Calculations on the reaction MoCl4* + H2 → MoHCl3* + HCl on wurtzite CoO(0001) with 5.7 bridging OH per nm² (a model of cobalt's native oxide), carrying the product of MoCl5 → MoCl4* + Cl* (1.40 nm² cell) with r²SCAN+rVV10 (remark: not checked against measurements; other bonds change too; the precursor's own reaction is doubtful) yield a ΔE_r for forming the adsorbed products from the non-interacting reactants of 0.45 eV, a reaction energy from the separated reactants to the separated products of 1.30 eV and a ΔE_des (gaseous product) of 0.86 eV. With a collision-limit estimate on ωB97M-V//PBE0-D3(BJ) with Lindemann falloff, we obtain for the gas-phase reaction SiCl2(CH3)2 → SiCl2(CH2)(CH3) + H (remark: not checked against measurements) a log10 of an upper bound on the rate constant in s⁻¹ at 300 °C, in 100 Pa of N2 of -21.3. With ωB97M-V/C-PCM//B3LYP-D4, we obtain for the aqueous cleavage of the Ta-O bond of TaO(OH)2-OTaO(OH)2 (a cluster model of Ta2O5) by H3PO4 (3 further explicit waters, etchant at 1 mol/L, a path on which the metal first binds the new group) (remark: this method missed its lab check; the metal has fewer neighbors than in many solids, so may react far more easily than its film; the metal may hold too few waters; ωB97M-V's barriers on metals are below measured ones; forms with a further bridge, which can be much lower, were left out) a Gibbs free energy barrier at 25 °C (largest rise from the reactants or any preceding minimum, including off-path minima) of 79.2 kJ/mol and a log10 k (Eyring, per bond, k in s⁻¹, 25 °C, 1 M etchant) of -1.1. With ωB97M-V//r²SCAN+rVV10, we obtain for WF6 adsorbed on α-cristobalite SiO2(101) with a mixed termination of 2.4 trimethylsiloxy and 2.4 OH nm⁻² (molecularly adsorbed at 0.61 per nm²) (remark: not checked against measurements; one of several forms of this termination) an adsorption energy (negative if bound) of -0.35 eV. With r²SCAN+rVV10, we obtain for the reaction SiMe3(NMe2) → C5H14NSi* + H* (by C-H scission, with the H going to the surface's Cl; SiMe3(NMe2) = (dimethylamino)trimethylsilane) on Cu(100), with half a layer of Cl in fourfold hollows (c(2×2)) (1.01 nm² surface unit cell) a d_TS(H–Cl) of the bond formed in the reaction of 1.35 angstrom, a d_TS(C–H) of the bond cleaved in the reaction of 1.88 angstrom and a lower limit of the transition-state imaginary frequency of 144 cm⁻¹. Calculations on B substituting for Be (BBe) in bromellite (beryllium oxide) (chemical potentials referenced to the elemental phases) with HSE (remark: not checked against measurements) yield a formation energy with the Fermi level at midgap of 2.41 eV, a stable charge state q at midgap E_F of 1 e, a formation energy in the +1 charge state with the Fermi level at the valence band maximum of -2.38 eV and a formation energy in the -1 charge state with the Fermi level at the valence band maximum of 12.44 eV. Calculations on Cd substituting for Ga (CdGa) in ordered Ga0.125Al0.875N in Cm, #8 (alloy with ordered site occupancies) with DD-RSH-CAM (remark: a lower state may be missing; this method missed its lab check on levels) yield an emission FWHM at 300 K for electron capture in charge state 0 of 0.55 eV. Calculations on gaseous GeMeCl3 (name: trichloro(methyl)germane) with ωB97M-V//ωB97X-D3(BJ) yield an energy change on structural relaxation of the cation after vertical ionization of -0.68 eV. With r²SCAN, we obtain for amorphous InGaZnO4 with one added Sn atom (charge state q = +4, lowest-energy site per supercell, averaged over supercells) (remark: this method missed its lab check; a learned potential made the glass) a nearest-neighbor distance of Sn of 1.96 angstrom. With r²SCAN + T-matrix and Boltzmann transport, we obtain for V_Mg in rock-salt magnesium oxide (charge state -2, free-carrier scattering neglected) (remark: this method missed its lab check on dopants that give free carriers; the defect's scattering is probably a little low; the change in the bonds probably reaches beyond the atoms calculated; a lower structure may have been missed; this charge state may not be the stable one) a κ_L at 300 K with 1 × 10¹⁷ defects/cm³ of 53.8 W m-1 K-1, a lattice thermal conductivity κ_L (300 K, 1e18 defects/cm³) of 53.6 W m-1 K-1, a phononic thermal conductivity at 300 K with 1 × 10¹⁹ defects per cubic centimetre of 52.0 W m-1 K-1, a lattice thermal conductivity at 300 K for a defect concentration of 1 × 10²⁰ cm⁻³ of 41.9 W m-1 K-1 and a lattice part of the thermal conductivity at 300 K with 1 × 10²¹ defects per cm³ of 22.0 W m-1 K-1. Calculations on the reaction N-H* + Ru(EtCp)2 → N-Ru(EtCp)* + EtCpH (Ru(EtCp)2 = bis(ethylcyclopentadienyl)ruthenium) at a full inhibitor layer of benzotriazole (bound by benzotriazole + NH2* → C6H4N3* + NH3; 3.4 per nm²) on amorphous Si3N4 with 4.3 NH2 and 4.3 NH per nm² (1.16 nm² cell, gas at 10 Pa) with transition-state theory on optB88-vdW//r²SCAN+rVV10 (remark: not checked against measurements; a structure isn't fully relaxed; from a constrained structure, not a true saddle; its edge-sharing tetrahedra may be unusually reactive; one patch of a glass that a learned potential made; the slab has a lower form; with estimated vibrations) yield an E_a(from adsorbed state, 250 °C) in the Arrhenius rate law of 6.22 eV, a log10 of the surface reaction rate constant relative to the adsorbed state, k in s⁻¹, T = 250 °C of -47.0 and a base-10 logarithm of the reactive sticking coefficient, 250 °C of -57.4. With r²SCAN+rVV10, we obtain for Zr(NEtMe)4 adsorbed on hydroxylated anatase TiO2(001), with 4.7 terminal OH per nm² (molecularly adsorbed at 0.39 per nm²) (remark: the gap nearly closes, so it's sensitive to the cell and method; the real surface's reconstruction is left out; at best metastable, as a reacted form is lower in r2SCAN+rVV10) a distortion energy of the surface on adsorption of 1.47 eV, an energy cost of distorting the adsorbate from its free geometry to its adsorbed geometry of 1.35 eV, a ΔE_int of the deformed adsorbate and slab of -4.04 eV and a non-local dispersion part of the adsorption energy of -1.05 eV. With LAK on r²SCAN geometries, we obtain for an O atom (bonded to 1 In, 1 Ga and 1 Zn; 2.91 Å from the defect) at an O vacancy holding one H (charge -1; as H on metal; the missing O was bonded to 1 Ga and 2 Zn; nearest metals Zn at 1.6 Å, Ga at 1.6 Å, Zn at 2.2 Å, Zn at 2.6 Å and In at 3.3 Å) in a-In–Ga–Zn–O with cation ratio In:Ga:Zn = 2:1:1 (remark: such values missed their lab check; a learned potential made the glass; the structure isn't a minimum in HSE06; it may ionize in a larger cell; metals trap two of the electrons, and in HSE06 such forms are almost never as stable as charge +1) a C_Q(¹⁷O) of 4.08 MHz. Calculations on the gas-phase dissociation CoOCl → CoCl + O with CCSD(T)//ωB97X-D3(BJ) (remark: not checked against measurements; some of this molecule's thresholds have a large triples correction; spin-contaminated) yield a bond dissociation energy D_0 of 4.57 eV. Calculations on Ba substituting for Ge (BaGe) in zinc-blende Ge0.5Si0.5 with HSE (remark: not converged with the cell's size) yield a charge-state transition level (0/-1) referenced to the VBM of 0.50 eV and a charge-state transition level (0/-1) under the CBM of 0.60 eV. With rev-vdW-DF2, we obtain for bromine loss from adsorbed SiH2Br (SiH2Br* → SiH2* + Br*) on the Si/Ti-terminated C54-TiSi2(131) slab with bulk axes a < b < c (remark: this method missed its lab check) an energy barrier for the surface reaction from the adsorbed initial state of 0.01 eV. With PBEsol on HSE06 geometries, we obtain for a P–N defect pair (P_Si–N_i) in 4H-silicon carbide in P6_3mc, #186 (4H polytype, charge +1, spin 1/2, on the quasi-cubic site of Si, about C1 symmetry, nucleus: Si with 1 N at 1.72 Å and 3 C at 1.84 to 1.91 Å, 2.53 Å from the atom with the most spin, mean of 2 alike) a Voronoi spin population of the atom of 0.026 electrons. Calculations on AlBr2I(ads) → AlBr2(ads) + I(ads) on Al3Sc(111) with mixed Al/Sc termination with harmonic transition-state theory on optB88-vdW//rev-vdW-DF2 (remark: the same calculation in rev-vdW-DF2 missed its lab check on barriers; the saddle has no imaginary mode on a rigid slab) yield a log₁₀ of the forward rate constant k_f (s⁻¹) at 200 °C of 11.3, a log₁₀ of the forward rate constant k_f (s⁻¹) at 300 °C of 11.5, a log₁₀ of the forward rate constant k_f (s⁻¹) at 400 °C of 11.6, a log10 of the site-normalized backward rate constant in s⁻¹ at unit coverages, 300 °C of 10.2 and a log10 of the reactive sticking coefficient at 300 °C of 0.0. Calculations on interstitial C in alpha-TeO2 in P41212 with G0W0 from r²SCAN + r²SCAN relaxation energies (remark: a lower state may be missing; the host's gap may be too narrow; not converged with the cell's size; not checked against measurements) yield a charge-state transition level (0/-1) referenced to the VBM of 3.45 eV. With scalar-relativistic r²SCAN, we obtain for a pair of neutral F and Mg atoms in vacuum (magnesium projectile, fluorine target at rest, energies in the laboratory system, classical scattering by the repulsive branch of the lowest state identified) (remark: not checked against measurements) a nuclear stopping cross-section ε_n at an incident energy of 228 eV of 236 eV Å², a nuclear stopping cross-section ε_n at an incident energy of 684 eV of 343 eV Å², a nuclear stopping cross-section ε_n at an incident energy of 2279 eV of 484 eV Å² and a nuclear stopping cross-section ε_n at an incident energy of 6838 eV of 569 eV Å². Calculations on the gas-phase reaction TiCp(NMe2)3 + H2O → TiCp(NMe2)2(OH) + HNMe2 with PBE0-D3(BJ) yield a transition-state imaginary wavenumber (magnitude) of 556 cm⁻¹, an internuclear distance of the partially broken O-H bond in the activated complex of 1.122 angstrom, an internuclear distance of the partially broken Ti-N bond in the activated complex of 2.175 angstrom, an internuclear distance of the partially formed N-H bond in the activated complex of 1.366 angstrom and an internuclear distance of the partially formed Ti-O bond in the activated complex of 2.339 angstrom. With rev-vdW-DF2//r²SCAN+rVV10, we obtain for EtSH adsorbed on hydroxylated α-Al2O3(0001), with 15.3 bridging OH per nm² (molecularly adsorbed at 0.73 per nm²) (remark: not checked against measurements) an adsorption energy (negative if bound) of -0.53 eV. With r²SCAN with half a core hole, we obtain for an O atom (neighbours Ga at 1.97 Å (which has 4 O), Ga at 1.99 Å (4 O), Ga at 2.02 Å (4 O), Zn at 2.20 Å (5 O); 2.43 Å from the defect) at an O vacancy (charge +2; the missing O was bonded to 1 Ga and 2 Zn; nearest metals Zn at 1.9 Å, Ga at 2.1 Å, Zn at 2.6 Å, Zn at 2.8 Å and Zn at 3.3 Å) in glassy InGaZnO4 (broadening = 1 eV, energy calibrated to expt. ZnO peak) (remark: such values missed their lab check; a learned potential made the glass) an O K-edge absorption onset at a cross section of 0.25 Mb of 532.48 eV, a centroid energy of the O K-edge absorption spectrum between 528 and 548 eV of 538.89 eV, an O K-edge XAS peak position (1st of 3 peaks) of 534.4 eV, a photon energy of O K-edge absorption peak 2 of 3 of 539.3 eV and an O K-edge XANES peak position (peak 3 of 3) of 543.2 eV. Calculations on an O atom (neighbours Ga at 1.84 Å (which has 5 O), Ga at 1.93 Å (6 O), Ga at 2.12 Å (5 O), Ga at 2.15 Å (5 O)) in glassy Ga2O3 (no defects, quench #1, broadening = 1 eV, energy calibrated to expt. ZnO peak) with r²SCAN with a full core hole (remark: not checked against measurements; a learned potential made the glass) yield a σ_peak (O K-edge absorption, 1st of 4 peaks) of 1.24 Mb, a σ_peak (O K-edge, 2nd of 4 peaks) of 0.89 Mb, an oxygen K-edge X-ray absorption cross section at peak 3 of 4 of 0.82 Mb and a photoabsorption cross-section σ at O K-edge peak 4 of 4 of 0.61 Mb. Calculations on the vacancy-mediated jump of one In solute atom into an adjacent vacant Ag site in silver (Ag) in Fm-3m, #225 (jump vector (0, 0.5, 0.5) in fractional coordinates, jump length 2.9 Å) with LAK + a wind-force scattering model (remark: the same calculation in r2SCAN missed its lab check) yield a K (= Z*_w·ρ, j ∥ jump direction, negative along the electron flow) of -328 micro-ohm cm. Calculations on vacancy-compensated Y-doped Pca2₁ HfO2, Y on 6.25% of cation sites and vacancies on 1.56% of O sites ((111) film, +1% biaxial strain, Hf30Y2O63 SQS cell, single domain, axis 1 = long axis, axis 3 ∥ P (fluorite reference)) with GGA-PBEsol (remark: not checked against measurements) yield an elastic constant C44 of 82 GPa, an elastic constant C55 of 72 GPa and an elastic constant C66 of 111 GPa. Calculations on a C atom (in C14H17Ru; bonded to 2 H and C, and to 2 Ru of the surface) of the adsorbed product of the step Ru(EtCp)2 → C14H17Ru* + H* (Ru(EtCp)2 dissociates at a C-H bond of an ethyl's CH3) on bare Ru(0001) surface (adsorption density 0.99 nm⁻²) with RPBE ΔSCF on r²SCAN+rVV10 geometries (remark: not checked against measurements; the product may have lower forms) yield a ΔE_B(C 1s) after adding the work function Φ of the adsorbate-free surface, relative to C bound to H, 2 C and Ru in gaseous (EtCp)2Ru (1.43, 1.43 and 2.18 Å from its non-H neighbors) of -0.53 eV. With r²SCAN+rVV10, we obtain for HfO2:Zr in the polar orthorhombic phase at 50% cation substitution, the dopants filling adjacent (100) cation planes in turn (Hf16Zr16O64 supercell, cell shape and volume relaxed to zero stress) (remark: not checked against measurements) a mean high-frequency relative permittivity of 4.90. With r²SCAN, we obtain for an O vacancy (charge +1; the missing O was bonded to 1 Ga and 2 Zn; nearest metals Ga at 1.8 Å, Zn at 2.1 Å, Zn at 2.2 Å, Ga at 2.9 Å and Ga at 3.3 Å) in a-GaZnO (Ga:Zn = 1:1) (remark: not checked against measurements; a learned potential made the glass; this form is never the stable one in HSE06) an rms EPR linewidth ΔB_rms (whole pattern, In, Ga and H hyperfine structure) of 44.8 mT, an overall ESR hyperfine broadening from In, Ga and H nuclei (standard deviation σ, single dominant nucleus excluded) of 4.4 mT and a fractional spin participation ratio in a supercell of approximately 160 atoms of 0.050. With rev-vdW-DF2, we obtain for the band of the S-H stretch of SH2 bonded to Zn (the 4th highest in wavenumber of 6 such; one mode per cell) on zincblende ZnS(110) surface with one H2S adsorbed per surface Zn atom and 1/3 of the molecules dissociated to SH + H (1.2 nm² supercell) a mean bond distance of the stretching bonds of 1.385 angstrom. With r²SCAN-D4//ωB97X-D3(BJ), we obtain for gaseous ZrCl2(OMe)2 (name: dichlorodimethoxozirconium) (remark: not checked against measurements) a first vertical ionization energy of 9.83 eV, an adiabatic ionization energy of 9.68 eV, an AEA of 0.49 eV and a vertical photodetachment energy of the anion of 1.65 eV. With r²SCAN, we obtain for SrPdSi in P2_13, #198 a cell length a of 6.527 angstrom. Measurements on it find a = 6.5 Å.